Computed values

When a neutral Se vacancy (site 1 of 2) in ordered GaSe0.5S0.5 (space group P3m1, No. 156) (32-atom cell) is calculated with PBE+D4, the computed largest Eg near the Fermi energy is 0.370 eV and the computed ε(lowest unoccupied) − ε(highest occupied) is 0.370 eV.

When Na4Se5S (space group Cm) is calculated with vdW-DF-cx (remark: doubtful), the reciprocal of the direction-averaged inverse hole effective mass is 0.442 m₀.

We ran LDA on orthorhombic NiGe (space group Pnma) and found that its near-Fermi-level density of states (DOS, window half-width ≈ 0.2 eV) is 0.264 states/eV per atom.

We ran PBEsol on a neutral P-on-B antisite (next to 3 P and 1 Sb) in B3PSb2 (space group P3m1, No. 156) (under +1% of biaxial strain in the (0001) plane ({111} on the underlying cubic axes), 54-atom cell) and found that its average outward displacement of the defect's nearest neighbors is 0.272 angstrom and its maximum host-atom displacement is 0.347 angstrom.

We ran LDA on a (001)-oriented tetragonal γ-lithium aluminate surface (9.4 Å film) and found that its EA is 2.83 eV.

We ran PBE on a (11-20)-oriented TiCu surface (space group P-6m2, No. 187) (6.8 Å film) and found that its surface energy σ is 1.58 J/m^2.

We ran LDA on the (10-10) surface of TiNbC2 (space group R-3m) (5.4 Å film) (remark: doubtful: it includes the strain energy of another functional's geometry) and found that its surface energy σ is 4.25 J/m^2.

We ran PBE on As incorporated on the Ge sublattice (next to 1 Si and 3 Sn) in SnSi2Ge3 (space group P3m1, No. 156) (1 in 12) and found that its cell parameter a is 4.098 angstrom, its lattice parameter c is 10.12 angstrom, its ⟨d⟩ from the doped site to its 4 NNs is 2.607 angstrom and its change in cell volume per atom is 0.363 %.

When a (001)-oriented B1 scandium nitride surface (11.2 Å film) is calculated with PBEsol, the surface energy σ is 1.34 J/m^2.

We ran PET-OMat-S (machine-learned potential) on CdZnSeTe (space group P3m1, No. 156) and found that its cell volume per atom is 29.8 Å³/atom.

We ran PBEsol on zinc aluminate spinel (space group Fd-3m, No. 227) and found that its computed band gap is 3.97 eV.

We ran PBEsol on CsRbZrCl6 (space group F-43m, No. 216) and found that its ΔE_mix vs. Fm-3m Rb2ZrCl6 and Fm-3m Cs2ZrCl6 is 1.404 meV/atom.

When RuNiAl2 (space group P4/mmm) is calculated with PBEsol, the cell volume per atom is 12.5 Å³/atom.

When a 2D form of Ga3SeS2 (space group C2/m, No. 12) (1 layer) is calculated with vdW-DF-cx, the ionization potential (IP) is 6.01 eV.

When a neutral C interstitial in TaVN2 (space group P-6m2, No. 187) (36-atom cell, from the pure elements) is calculated with revTPSS (remark: doubtful: it includes the strain energy of another functional's geometry), the formation enthalpy is 5.78 eV.

We ran PBE on strontium manganite (space group P6_3/mmc, No. 194) (remark: not the ground state) and found that its computed band gap is 0.24 eV. As measured, SrMnO3 (4H hexagonal perovskite, P63/mmc) has a band gap of 2.5 eV (film, UV-Vis transmission).

We ran PBE on NbCrN (space group P4/nmm) and found that its computed band gap is 0.00 eV.

We ran r2SCAN+D3(BJ) on a 2D form of W2SSe2Te (space group Cm, No. 8) (1 layer) and found that its me* is 0.43 m₀.

We ran MACE-MPA-0 (machine-learned potential) on Ga4P2AsSb (space group P3m1) and found that its ΔEf is -0.29 eV per atom.

When ordered Al0.25In0.75N (space group Pm-3m, No. 221) is calculated with PBE+D3, the cell volume per atom is 11.9 Å³/atom.

When CoCu (space group P2/m, No. 10) is calculated with MEAM (force field), the cell volume per atom is 11.6 Å³/atom.

When the (11-20) surface of wurtzite GaAs (space group P63mc) (6.0 Å film) is calculated with PET-OMAD-S (machine-learned potential), the surface energy σ is 0.60 J/m^2. Experimentally, GaAs (F-43m) has a surface energy of 0.73 J/m² (single crystal, (110) face, indentation bend fracture).

We ran LDA on a neutral Se vacancy (site 2 of 3) in Bi2Sb2Se3Te3 (space group Cm) (30-atom cell, from the pure elements) (remark: doubtful: it includes the strain energy of another functional's geometry) and found that its formation enthalpy is 2.26 eV.

We ran PBE on CsMnI3 (space group P63/mmc) and found that its largest atomic spin magnetic moment is 4.325 μ_B. In the lab, it shows an ordered moment of 3.7 μB (powder, for Mn, neutron diffraction).

When As incorporated on the S sublattice (site 5 of 6) in WTiMoS6 (space group P3m1, No. 156) (16.7% As) is calculated with LDA, the near-Fermi-level density of states (DOS, window half-width ≈ 0.4 eV) is 0.500 states/eV per atom.

We ran PET-MAD-S 1.6+D3(BJ) (machine-learned potential) on the (010) surface of Zn3S2Se (space group Imm2) (11.6 Å film) and found that its surface energy σ is 0.71 J/m^2.

We ran r2SCAN on a neutral Ru-on-P antisite (next to 6 Ru and 3 Zr) in zirconium ruthenium phosphide (space group P31m, No. 157) (27-atom cell, from the pure elements) and found that its formation enthalpy is 2.09 eV.

We ran PBEsol on a (100)-oriented ZrTi5N6 surface (space group C2/m, No. 12) (19.2 Å film) and found that its surface energy σ is 1.75 J/m^2.

We ran r2SCAN on Hf incorporated on the Nb sublattice in TiNbCuAl5 (space group P4/mmm, No. 123) (1 in 4) and found that its substitutional energy is 0.24 eV.

We ran PBE+D3(BJ) on a neutral Bi-on-Sb antisite in BiSbTe3 (space group C2/m, No. 12) (30-atom cell) and found that its average outward displacement of the defect's nearest neighbors is 0.055 angstrom and its maximum host-atom displacement is 0.076 angstrom.

We ran LDA on a 2D form of CdI2-type magnesium chloride (3 layers) and found that its computed minimum direct energy gap is 5.265 eV. Measurements on bulk MgCl2 (R-3m) find a band gap of 9.2 eV.

We ran PBE on a (100)-oriented ordered Sn0.5Ge0.5O2 surface (space group P-42_1m, No. 113) (7.0 Å film) and found that its ionization potential (IP) is 8.02 eV.